Calculations on CdSb2Sn [I-42d] (-1.5% isotropic strain within the (001) plane) with r2SCAN yield a lattice constant a of 6.472 Å, a lattice parameter c of 13.20 Å, a density of 5.703 g cm⁻³, a mean NN distance of 2.816 Å, a min. Cd–1NN distance of 2.811 Å and a longest Cd bond length in the first coordination shell of 2.811 Å.
Calculations on Hf3S6Se2Zr [Pm] with PBE+D3(BJ) yield a lattice constant a of 6.298 Å, a b lattice parameter of 3.641 Å, a lattice parameter c of 11.69 Å, a density of 6.052 g cm⁻³, a mean NN distance of 2.561 Å and an angle between the a and c axes of the conventional cell of 90.49 degrees.
Calculations on SiTaV [Pnma] with PBE yield a lattice constant a of 6.570 Å, a b lattice parameter of 3.397 Å and a lattice parameter c of 7.905 Å.
With r2SCAN, we obtain for HgS4Se2Zn5 [Cm] (+0.5% isotropic strain within the (001) plane) a lattice constant a of 20.62 Å, a b lattice parameter of 3.924 Å, a lattice parameter c of 6.436 Å, a density of 5.190 g cm⁻³, a mean NN distance of 2.379 Å and a min. Hg–1NN distance of 2.525 Å.
Calculations on HfSiO4 [R-3m] with PBE yield a lattice constant a of 5.844 Å, a lattice parameter c of 28.39 Å, a density of 3.211 g cm⁻³, a mean NN distance of 1.706 Å, a min. O–1NN distance of 1.622 Å and a longest O bond length in the first coordination shell of 1.943 Å. Measurements on HfSiO4 (hafnon, zircon type, I41/amd) find a density of 6.976 g/cm³ (from X-ray cell).
With PBEsol, we obtain for calcio-olivine (Ca2O4Si) (+1.2% isotropic strain within the (010) plane) a lattice constant a of 11.33 Å, a b lattice parameter of 6.658 Å, a lattice parameter c of 5.132 Å, a density of 2.955 g cm⁻³, a mean NN distance of 1.839 Å and a min. Si–1NN distance of 1.641 Å. As measured, Ca2O4Si (gamma (olivine type), Pnma) has a = 5.076, b = 11.214, c = 6.758 Å (ceramic, powder XRD, on the paper's own axes). As measured, unstrained Ca2O4Si (γ (olivine structure), Pnma) has a density of 2.97 g/cm³ (293 K).
With PBE+U, we obtain for Ba2RuMnO6 [C2/m] a lattice constant a of 10.01 Å, a b lattice parameter of 5.828 Å, a lattice parameter c of 14.29 Å and an angle between the a and c axes of the conventional cell of 90.60 degrees.
Calculations on F3Hf2N3Pb2 [Pmmm] (under an applied pressure of 4 GPa) with PBE yield a lattice constant a of 4.059 Å, a b lattice parameter of 4.209 Å, a lattice parameter c of 8.628 Å, a density of 9.804 g cm⁻³, a mean NN distance of 2.250 Å and a min. Hf–1NN distance of 2.025 Å.
Calculations on a two-dimensional crystal of ordered Hf0.5Zr0.5Se2 (in-plane uniaxial ε = -1.2%, ⊥ shortest lattice translation) with PBEsol yield a lattice constant a of 3.738 Å, a b lattice parameter of 6.366 Å, a mean NN distance of 2.654 Å, a thickness between the outermost atoms of 3.171 Å, a min. Hf–1NN distance of 2.647 Å and a longest Hf bond length in the first coordination shell of 2.660 Å.
With PBE, we obtain for O6PbSrZr2 [P4/mmm] (under an applied pressure of 3 GPa) a lattice constant a of 4.152 Å, a lattice parameter c of 8.309 Å, a density of 6.646 g cm⁻³, a mean NN distance of 2.243 Å, a min. Zr–1NN distance of 2.068 Å and a longest Zr bond length in the first coordination shell of 2.086 Å.
Calculations on B2FeNi [Amm2] (+1.5% [100] uniaxial strain) with PBE yield a lattice constant a of 3.041 Å, a b lattice parameter of 2.893 Å, a lattice parameter c of 7.322 Å, a density of 7.020 g cm⁻³, a mean NN distance of 1.968 Å and a min. Fe–1NN distance of 2.112 Å.
With PBE+D3(BJ), we obtain for CK4PbSe [R3m] a lattice constant a of 5.286 Å, a lattice parameter c of 31.89 Å, a density of 2.934 g cm⁻³ and a mean NN distance of 2.879 Å.
With LDA, we obtain for Ge4Ni3Pt [Pmc21] (+1.5% [100] uniaxial strain) a lattice constant a of 7.008 Å, a b lattice parameter of 5.772 Å, a lattice parameter c of 5.387 Å, a density of 10.09 g cm⁻³, a mean NN distance of 2.340 Å and a min. Ge–1NN distance of 2.313 Å.
Calculations on ordered Hf0.5Ti0.5B2 [P6/mmm] (+1.2% [0001] uniaxial strain) with r2SCAN yield a lattice constant a of 3.077 Å, a lattice parameter c of 6.789 Å, a density of 8.041 g cm⁻³, a mean NN distance of 2.004 Å, a min. B–1NN distance of 1.777 Å and a longest B bond length in the first coordination shell of 1.777 Å.
Calculations on Cd4SSe2Te [P3m1] (-1.5% isotropic strain within the (0001) plane) with PBEsol yield a lattice constant a of 4.254 Å, a lattice parameter c of 28.64 Å, a density of 5.678 g cm⁻³, a mean NN distance of 2.598 Å, a min. Cd–1NN distance of 2.516 Å and a longest Cd bond length in the first coordination shell of 2.798 Å.
With PBE, we obtain for AuFePd6 [P4/mmm] a lattice constant a of 3.950 Å, a lattice parameter c of 7.842 Å, a density of 12.10 g cm⁻³, a mean NN distance of 2.736 Å, a min. Pd–1NN distance of 2.717 Å and a longest Pd bond length in the first coordination shell of 2.851 Å.
Calculations on Eu7Si4Ta [Pmn21] with PBE+U yield a lattice constant a of 9.811 Å, a b lattice parameter of 8.931 Å and a lattice parameter c of 7.892 Å.
Calculations on Ni3Ru2Si8Ta2 [R3m] (+0.5% isotropic strain within the (0001) plane) with PBEsol yield a lattice constant a of 3.896 Å, a lattice parameter c of 50.17 Å, a density of 7.287 g cm⁻³, a mean NN distance of 2.394 Å, a min. Si–1NN distance of 2.331 Å and a longest Si bond length in the first coordination shell of 2.969 Å.
Calculations on HfZrN2 [P-6m2] with LDA yield a lattice constant a of 3.122 Å, a lattice parameter c of 5.380 Å, a density of 10.89 g cm⁻³, a mean NN distance of 2.243 Å, a min. Zr–1NN distance of 2.261 Å and a longest Zr bond length in the first coordination shell of 2.261 Å.
Calculations on PtNi5Si3 [Amm2] (+1.2% biaxial strain in the (001) plane) with PBEsol (remark: doubtful) yield a lattice constant a of 3.103 Å, a b lattice parameter of 10.87 Å, a lattice parameter c of 6.239 Å, a min. Pt–1NN distance of 2.359 Å and a longest Pt bond length in the first coordination shell of 2.380 Å.
With PBE, we obtain for corundum-type Ti2O3 [R-3c] (+1% uniaxial strain along [11-20]) a lattice constant a of 5.104 Å, a lattice parameter c of 13.97 Å, a density of 4.514 g cm⁻³, a mean NN distance of 2.023 Å, a min. O–1NN distance of 2.022 Å and a longest O bond length in the first coordination shell of 2.083 Å. As measured, unstrained Ti2O3 (corundum, R-3c) has a = 5.149, c = 13.642 Å (298 K). As measured, unstrained Ti2O3 (trigonal, R-3c) has a density of 4.6 g/cm³.
Calculations on ordered CuS0.5Se0.5 [P3m1] with LDA yield a lattice constant a of 3.785 Å, a lattice parameter c of 16.64 Å, a density of 5.745 g cm⁻³, a mean NN distance of 2.245 Å, a min. Cu–1NN distance of 2.195 Å and a longest Cu bond length in the first coordination shell of 2.339 Å.
With PBE, we obtain for Al6MoNiTi [P2] (under an applied pressure of 7.5 GPa) a lattice constant a of 4.742 Å, a b lattice parameter of 6.630 Å, a lattice parameter c of 4.745 Å, a density of 4.649 g cm⁻³, a mean NN distance of 2.558 Å and an average distance from the Ni site to its 10 nearest neighbors of 2.660 Å.
Calculations on BiGe2LiO6 [P4/mmm] (under an applied pressure of 9 GPa) with PBE yield a lattice constant a of 3.715 Å, a lattice parameter c of 7.557 Å, a density of 7.278 g cm⁻³, a mean NN distance of 2.004 Å, a min. Ge–1NN distance of 1.790 Å and a longest Ge bond length in the first coordination shell of 1.988 Å.
With PBE+U, we obtain for CsF9Ni3Rb2 [R-3m] a lattice constant a of 6.083 Å and a lattice parameter c of 22.45 Å.
Calculations on Ag2Pb2SrZr [P-62m] (under an applied pressure of 2 GPa) with PBE yield a lattice constant a of 7.372 Å, a lattice parameter c of 9.437 Å, a density of 9.073 g cm⁻³, a mean NN distance of 2.967 Å and an average distance from the Sr site to its 16 nearest neighbors of 3.601 Å.
With PBEsol, we obtain for Bi3BrSe4 [C2/m] (+1.6% [010] uniaxial strain) a lattice constant a of 20.30 Å, a b lattice parameter of 4.122 Å, a lattice parameter c of 11.93 Å, a density of 7.523 g cm⁻³, a mean NN distance of 2.812 Å and a min. Se–1NN distance of 2.721 Å.
Calculations on Ge2PbSi [P3m1] with PBEsol yield a lattice constant a of 4.168 Å, a lattice parameter c of 6.918 Å, a density of 6.072 g cm⁻³, a mean NN distance of 2.491 Å, a min. Ge–1NN distance of 2.413 Å and a longest Ge bond length in the first coordination shell of 2.722 Å.
With r2SCAN, we obtain for La2O6W [P212121] (-1% [010] uniaxial strain) a lattice constant a of 5.492 Å, a b lattice parameter of 9.329 Å, a lattice parameter c of 10.41 Å, a density of 6.947 g cm⁻³, a mean NN distance of 2.029 Å and a min. La–1NN distance of 2.353 Å.
With PBEsol, we obtain for Rh5B4 [P63/mmc] a lattice constant a of 3.319 Å, a lattice parameter c of 20.15 Å, a density of 9.637 g cm⁻³, a mean NN distance of 2.122 Å, a min. B–1NN distance of 2.069 Å and a longest B bond length in the first coordination shell of 2.282 Å. As measured, it has a = 3.306, c = 20.394 Å (hexagonal) and a density of 9.6 g/cm³ (hexagonal, theoretical density from lattice).
With r2SCAN, we obtain for a sheet of AgBiPCl a lattice constant a of 3.879 Å, a mean NN distance of 2.629 Å, a thickness between the outermost atoms of 4.474 Å, a min. Bi–1NN distance of 2.709 Å and a longest Bi bond length in the first coordination shell of 2.709 Å.
With PBEsol, we obtain for ordered Mg0.25Cd0.75S [R3m] (+0.8% [0001] uniaxial strain) a lattice constant a of 4.085 Å, a lattice parameter c of 40.35 Å, a density of 4.184 g cm⁻³, a mean NN distance of 2.497 Å, a min. Mg–1NN distance of 2.449 Å and a longest Mg bond length in the first coordination shell of 2.473 Å.